Computed values

PET-MAD-S 1.6 (machine-learned potential) gives In₄GaSb₂As₃ (R3m) a single-crystal elastic constant C44 of 22.27 GPa.
PET-OMat-S (machine-learned potential) gives Mn₅FeSn₂ (Amm2) an arithmetic mean of the Voigt and Reuss shear moduli of 81.29 GPa and a Hill Young's modulus EH of 210.8 GPa.
GGA-PBEsol predicts that monoclinic hafnium oxide (at 5 GPa) has an electron effective mass m* of 1.21 m0.
r2SCAN meta-GGA predicts that iridium monosilicide (IrSi) (Pm3̄m) (on the lattice of CoSi) has a DOS near EF (about ±0.2 eV) of 0.864 states/eV per atom and a mean magnitude of the group velocity on the Fermi surface of 4.263 10⁵ m/s.
MS2 gives CuRhO₂ (R3̄m) (at 6 GPa) a cell volume per atom of 10 Å^3/atom. Measurements on CuRhO2 (R-3m) at ambient pressure find a volume of 11.71 Å³/atom (diffraction).
HSE06@PBE predicts that In₆P₅As (C222) (+1.2% biaxial strain in the (001) plane) has a theoretical band gap Eg of 0.9 eV.
r2SCAN meta-GGA gives Ta₂V₃CN₄ (P3m1) (remark: doubtful: it includes the strain energy of another functional's geometry) an E_form of -1.1 eV atom⁻¹.
DFT-LDA gives CuAu-ordered Ga2SbAs (P-4m2) a frequency of the lowest Γ-point optical mode (negative values denote imaginary frequencies) of 61.52 cm⁻¹.
optB88-vdW gives paraelectric LiNbO3 (R-3c) (+1% uniaxial strain along [1-100]) a theoretical band gap Eg of 2.5 eV. When unstrained LiNbO3 (ferroelectric, R3c) is measured, the optical gap is 3.78 eV (direct, optical absorption).
WC gives MgCd₃S₄ (Amm2) a theoretical band gap Eg of 1.5 eV.
GGA-PBEsol predicts that HfTiO4 (P21/c) has a cell volume per atom of 11 Å^3/atom.
GGA-PBE gives B2 cobalt aluminide (at 12 GPa) a cell volume per atom of 11 Å^3/atom.
DFT-LDA predicts that TaNbCN (Pmm2) has a DOS near EF (about ±0.2 eV) of 0.540 states/eV per atom and a mean magnitude of the group velocity on the Fermi surface of 3.645 10⁵ m/s.
GGA-PBE predicts that K2CuAs (Cmcm) (-1.5% biaxial strain in the (001) plane) (remark: without LO-TO splitting) has a highest phonon wavenumber at q = 0 (without LO–TO splitting) of 268 cm⁻¹.
WC predicts that zinc-blende boron phosphide (F4̄3m) has a cell volume per atom of 12 Å^3/atom. Experimentally, it has a volume of 11.77 Å³/atom (diffraction).
GGA-PBE predicts that a two-dimensional structure of SnZrTe₄ (+2% biaxial strain in its plane) has a mean nearest-neighbor separation of 2.937 Å, a vertical height h between the lowest and highest atoms of 3.508 Å, a shortest Te–X distance (X in the first shell) of 2.925 Å and a distance from tellurium to the furthest atom in its first coordination sphere of 3.083 Å.
GGA-PBEsol predicts that zirconium nickel tin half-Heusler (+2% biaxial strain in the (001) plane, other dimensions held) has a frequency of the lowest Γ-point optical mode (negative values denote imaginary frequencies) of 180.6 cm⁻¹.
PBE0@PBE predicts that InGaAlP₃ (Cm) (-1% uniaxial strain along [010]) has a theoretical smallest direct gap of 3.002 eV.
HSE06 hybrid DFT predicts that Hf₃ZrS₅Se₃ (Pm) (+4.5% uniaxial strain along [100], other dimensions held) has a theoretical band gap Eg of 1.3 eV.
r2SCAN meta-GGA gives rock-salt yttrium nitride a cell volume per atom of 15 Å^3/atom. Experimentally, YN (Fm-3m) has a volume of 14.65 Å³/atom (diffraction).
GGA-PBE predicts that yttrium niobate (YNbO₄) (P4̄m2) has a cell volume per atom of 12 Å^3/atom. In the lab, YNbO4 (C2/c) shows a volume of 12.36 Å³/atom (diffraction).
GGA-PBE gives NaLiCl₂ (P4/mmm) (-4.5% biaxial strain in the (001) plane, other dimensions held) a frequency of the lowest Γ-point optical mode (negative values denote imaginary frequencies) of -83.16 cm⁻¹, a mean electronic dielectric constant ε∞ of 2.761, a long-wavelength index of refraction (isotropic average) of 1.661 and a Δn (ne − no) of 0.006.
PET-MAD-S 1.6 (machine-learned potential) predicts that magnesium oxide (MgO) (P4₂/mnm) has a single-crystal elastic constant C44 of 46.46 GPa and a Poisson's ratio νH in the Hill approximation of 0.336. In the lab, MgO (Fm-3m) shows a Poisson's ratio of 0.18 (295 K, Voigt-Reuss-Hill average of measured elastic constants).
optB88-vdW predicts that AlBP₂ (C2/m) (at 4 GPa) has a DOS near EF (about ±0.2 eV) of 0.250 states/eV per atom.